DFT results

With PET-MAD-S 1.6 (machine-learned potential), we obtain for NaCl-type HfC a volume of 12 Å³ per atom. Calculations on LaRu3B2 (#191) with LDA yield a volume of 13 Å³ per atom. Experimentally, LaRu3B2 (P6/mmm) has a volume of 13.63 Å³/atom (diffraction). With EAM (force field), we obtain for B2 MgAu a volume of 19 Å³ per atom. Measurements on it find a volume of 17.48 Å³/atom (diffraction). Calculations on AlB2-type NbB2 (#191) with PBE yield a volume of 9 Å³ per atom. With PET-OMat-S+D3(BJ) (machine-learned potential), we obtain for 3R-CuAlO2 (pressurized to 16 GPa) a volume of 9 Å³ per atom. When CuAlO2 (R-3m) at ambient pressure is measured, the volume is 10.04 Å³/atom (diffraction). With r²SCAN, we obtain for KYS2 (#166) (pressurized to 6 GPa) a volume of 23 Å³ per atom. As measured, KYS2 (R-3m) at ambient pressure has a volume of 25.54 Å³/atom (293 K, diffraction). With MACE-MPA-0 (machine-learned potential), we obtain for rock-salt ZrC (uniaxial [110] strain of +3%) a volume of 13 Å³ per atom. Experimentally, unstrained ZrC (Fm-3m) has a volume of 12.98 Å³/atom (298 K, diffraction). Calculations on 3C-SiC (F-43m) (-3.6% biaxial strain in the (001) plane) with LDA yield a volume of 10 Å³ per atom. As measured, unstrained SiC (F-43m) has a volume of 10.35 Å³/atom (diffraction). Calculations on Ti2CSn MAX phase (#194) with r²SCAN yield a volume of 15 Å³ per atom. Calculations on hexagonal CdS with PET-MAD-S 1.6 (machine-learned potential) yield a volume of 25 Å³ per atom. Measurements on it find a volume of 25.12 Å³/atom (diffraction). Calculations on antifluorite Li2Te (pressurized to 3 GPa) with r2SCAN+rVV10 yield a volume of 21 Å³ per atom. As measured, Li2Te (Fm-3m) at ambient pressure has a volume of 22.93 Å³/atom (diffraction). With EAM (force field), we obtain for face-centered cubic Pt a volume of 16 Å³ per atom. When it is measured, the volume is 15.09 Å³/atom (diffraction).